Simulation summary

cubic Si5Ge3 in P-43m, #215 | DFT (PBE) | ν_VRH: 0.209 | Vickers hardness predicted by an empirical model: 8.491 GPa | polycrystalline longitudinal sound velocity: 6.676 km/s | transverse elastic wave velocity in the polycrystal: 4.049 km/s | θ_D^el: 477.7 K
cubic BaZrO3 in Pm-3m | DFT (PBEsol) | ν_VRH: 0.250 | polycrystalline longitudinal sound velocity: 6.836 km/s | transverse elastic wave velocity in the polycrystal: 3.949 km/s | θ_D^el: 533.9 K [lab value: Poisson's ratio = 0.237 (polycrystal, 96% dense, 298 K), Debye temperature = 544 K (from elastic constants, ultrasonic pulse echo)]
cubic PbHfO3 in Pm-3m, at 5 GPa | rVV10 | ν_VRH: 0.287 | polycrystalline longitudinal sound velocity: 5.546 km/s | transverse elastic wave velocity in the polycrystal: 3.032 km/s | θ_D^el: 417.2 K
cubic intermetallic PdCd3 in Pm-3m, #221 | DFT (PBE) | ν_VRH: 0.370 | polycrystalline longitudinal sound velocity: 3.439 km/s | transverse elastic wave velocity in the polycrystal: 1.561 km/s | θ_D^el: 195.9 K
antifluorite Mg2C | r2SCAN meta-GGA | ν_VRH: 0.156 | polycrystalline longitudinal sound velocity: 9.312 km/s | transverse elastic wave velocity in the polycrystal: 5.945 km/s | θ_D^el: 822.4 K
zinc-blende BP in F-43m | DFT-LDA | ν_VRH: 0.126 | Vickers hardness predicted by an empirical model: 25.95 GPa | polycrystalline longitudinal sound velocity: 11.45 km/s | transverse elastic wave velocity in the polycrystal: 7.488 km/s | θ_D^el: 1088 K [lab value: Poisson's ratio = 0.19, nanoindentation hardness = 26 GPa (polycrystal, load 0.5 N, Berkovich nanoindentation), Debye temperature = 975 K (adamantine, single crystal)]
Heusler Ru2TaAl in Fm-3m, #225 | DFT (PBE) | ν_VRH: 0.268 | polycrystalline longitudinal sound velocity: 6.041 km/s | transverse elastic wave velocity in the polycrystal: 3.401 km/s | θ_D^el: 459.2 K
rock-salt HfC in Fm-3m | DFT (PBEsol) | ν_VRH: 0.199 | polycrystalline longitudinal sound velocity: 6.288 km/s | transverse elastic wave velocity in the polycrystal: 3.854 km/s | θ_D^el: 550.1 K [lab value: Poisson's ratio = 0.166 (ceramic), Debye temperature = 553 K (from elastic constants, per gram-atom basis, average or preferred value)]
LiYCu4 in F-43m | DFT-LDA | ν_VRH: 0.344 | polycrystalline longitudinal sound velocity: 4.981 km/s | transverse elastic wave velocity in the polycrystal: 2.429 km/s | θ_D^el: 337.6 K
NaCl-type BaSe | DFT (PBE) | ν_VRH: 0.253 | polycrystalline longitudinal sound velocity: 3.633 km/s | transverse elastic wave velocity in the polycrystal: 2.088 km/s | θ_D^el: 207.6 K
B3 AlSb | r²SCAN+rVV10 | ν_VRH: 0.265 | Vickers hardness predicted by an empirical model: 4.833 GPa | polycrystalline longitudinal sound velocity: 4.873 km/s | transverse elastic wave velocity in the polycrystal: 2.757 km/s | θ_D^el: 296.0 K [lab value: Poisson's ratio = 0.33 (zincblende), microindentation hardness = 400 kgf/mm² (sphalerite, 50 g load), longitudinal speed of sound = 4.91 km/s, transverse speed of sound = 2.84 km/s, Debye temperature = 292 K]
cubic calcium tantalum oxide CaTaO3 in Pm-3m, #221, in the unit cell of SrTaO3 | DFT (PBEsol) | ν_VRH: 0.354 | polycrystalline longitudinal sound velocity: 6.132 km/s | transverse elastic wave velocity in the polycrystal: 2.918 km/s | θ_D^el: 415.4 K
TaGe in Fm-3m, on the lattice of HfGe | optB86b-vdW | ν_VRH: 0.291 | polycrystalline longitudinal sound velocity: 3.959 km/s | transverse elastic wave velocity in the polycrystal: 2.149 km/s | θ_D^el: 263.6 K
vacancy-ordered double perovskite SnCs2Cl6 | DFT-LDA | ν_VRH: 0.283 | polycrystalline longitudinal sound velocity: 2.975 km/s | transverse elastic wave velocity in the polycrystal: 1.637 km/s | θ_D^el: 179.8 K
LiAgSe in F-43m | DFT (PBEsol) | ν_VRH: 0.342 | polycrystalline longitudinal sound velocity: 3.781 km/s | transverse elastic wave velocity in the polycrystal: 1.855 km/s | θ_D^el: 231.1 K
MgCu2-type Ru2Th | r2SCAN meta-GGA | ν_VRH: 0.476 | polycrystalline longitudinal sound velocity: 3.871 km/s | transverse elastic wave velocity in the polycrystal: 0.822 km/s | θ_D^el: 105.6 K
MgCu2-type Zn2Zr | r2SCAN meta-GGA | ν_VRH: 0.279 | polycrystalline longitudinal sound velocity: 5.076 km/s | transverse elastic wave velocity in the polycrystal: 2.809 km/s | θ_D^el: 366.1 K [lab value: Debye temperature = 327 K (cubic Laves phase, MgCu2 type, polycrystal, calorimetric, at 0 K, zero field)]
cubic intermetallic NaCu2 in Fd-3m, #227 | AM05 | ν_VRH: 0.267 | polycrystalline longitudinal sound velocity: 4.598 km/s | transverse elastic wave velocity in the polycrystal: 2.591 km/s | θ_D^el: 346.6 K
B3 TiC | DFT (PBE) | ν_VRH: 0.392 | polycrystalline longitudinal sound velocity: 7.597 km/s | transverse elastic wave velocity in the polycrystal: 3.207 km/s | θ_D^el: 456.6 K [lab value: TiC (Fm-3m): Poisson's ratio = 0.187, longitudinal speed of sound = 10.12 km/s (ceramic, ultrasonic pulse-echo), transverse speed of sound = 6.1 km/s (ceramic, 96% dense, pulse-echo ultrasonic), Debye temperature = 860 K (calorimetric)]
C15b AuBe5 | DFT (PBEsol) | ν_VRH: 0.167 | polycrystalline longitudinal sound velocity: 6.608 km/s | transverse elastic wave velocity in the polycrystal: 4.180 km/s | θ_D^el: 650.2 K
cubic SnOS in P2_13, #198 | r2SCAN meta-GGA | ν_VRH: 0.412 | polycrystalline longitudinal sound velocity: 4.932 km/s | transverse elastic wave velocity in the polycrystal: 1.908 km/s | θ_D^el: 257.4 K
3C-SiC | DFT (PBEsol) | ν_VRH: 0.173 | Vickers hardness predicted by an empirical model: 27.98 GPa | polycrystalline longitudinal sound velocity: 12.11 km/s | transverse elastic wave velocity in the polycrystal: 7.612 km/s | θ_D^el: 1143 K [lab value: Poisson's ratio = 0.21 (beta, polycrystal, 298 K, CVD), Vickers hardness = 23 GPa (load 2 N), longitudinal speed of sound = 11.2 km/s (cubic), Debye temperature = 1200 K (3C, 300 K); SiC (phase not stated): transverse speed of sound = 7.27 km/s (approximate)]
zinc-blende BiGa in F-43m, #216 | r²SCAN+D4 | ν_VRH: 0.275 | polycrystalline longitudinal sound velocity: 3.205 km/s | transverse elastic wave velocity in the polycrystal: 1.787 km/s | θ_D^el: 187.3 K
CsCl-type CoAl | DFT (PBE) | ν_VRH: 0.247 | polycrystalline longitudinal sound velocity: 7.281 km/s | transverse elastic wave velocity in the polycrystal: 4.223 km/s | θ_D^el: 616.4 K [lab value: Debye temperature = 630 K (calorimetric, adiabatic low-temperature calorimetry)]